Computed values

[PBE+D3(BJ)] cadmoselite (cadmium(II) selenide), (11-20)-plane biaxial strain: -0.8%: strain energy per atom = 0.715 meV atom⁻¹, mean in-plane stress σ_∥ (positive = tensile) = -0.491 GPa
[PBE] magnesium germanium nitride (MgGeN2) (R-3m), uniaxial [0001] strain of +0.8%: softest optical mode frequency at q = 0 (negative if unstable) = 198.7 1/cm, mean electronic dielectric constant ε_∞ = 6.414, n_∞ (orientational average) = 2.533, birefringence n_∥ − n_⊥ relative to the optic axis = -0.210
[PBEsol] LiV2O4 (Fd-3m), started as Fd-3m (remark: doubtful: it includes the strain energy of another functional's geometry): formation enthalpy = -2.33 eV per atom
[r2SCAN] sodium vanadium oxide Na3V6O13 (C2/m): max. atomic spin moment m_s = 1.520 μ_B
[AM05] W2Si3Ge (Amm2): formation enthalpy = -0.37 eV per atom
[r2SCAN] WMoSe4, sheet, +2% biaxial strain in its plane: electron effective mass m* = 0.37 m_e
[PBE] Zr2Hf2Si3Ge (Pm) (remark: doubtful: it includes the strain energy of another functional's geometry): formation enthalpy = -0.83 eV per atom
[PBEsol] hafnium zirconium titanium nitride HfZr4TiN6 (Cm), under biaxial strain of -3.6% in the (100) plane, other dimensions fixed: electronic DOS in a window of about ±0.4 eV centered on the Fermi energy = 0.275 states/eV per atom
[r2SCAN] indium monoiodide (InI) (Cmcm): mean atomic volume = 37.9 Å³ per atom; vs experimental value: volume 37.35 Å³/atom (diffraction)
[PBEsol] GaSbSTe2 (Pm): mean distance d_avg of the 6 nearest atoms from the Ga site = 3.010 angstrom
[PBE] copper zinc selenide CuZnSe2 (R3m), under biaxial strain of +2% in the (0001) plane, other dimensions fixed: electronic DOS in a window of about ±0.2 eV centered on the Fermi energy = 0.566 states/eV per atom, average band velocity magnitude at E_F = 3.989 10⁵ m/s, strain energy per atom = 7.432 meV atom⁻¹, mean in-plane stress σ_∥ (positive = tensile) = 2.607 GPa
[PBE] Sn2AsBr (Pmn2_1), (010)-plane biaxial strain: +2%: theoretical lowest direct band-gap energy E_dir = 0.770 eV
[PBEsol] hafnium tantalum titanium silicide HfTaTi2Si4 (Pmmm): electronic DOS in a window of about ±0.2 eV centered on the Fermi energy = 0.564 states/eV per atom
[revPBE] Rb2Mg8YLuSb8 (C2/m), +1% biaxial strain in the (001) plane: electron effective mass m* = 0.27 m_e
[PBE] β-cristobalite silicon(IV) oxide (Fd-3m), at 3 gigapascals (remark: doubtful): directionally averaged hole effective mass (harmonic mean) = 1.566 m_e
[PET-OMat-S (machine-learned potential)] IrCo2Pt (C2/m): VRH shear modulus G = 115.9 GPa, Young's modulus (Voigt–Reuss–Hill average) = 287.1 GPa, Poisson's ratio (Voigt–Reuss–Hill average) = 0.239, polycrystalline longitudinal elastic wave velocity v_l = 4.628 km s⁻¹, shear sound speed (polycrystalline) = 2.712 km s⁻¹, Θ_D (elastic) = 377.7 K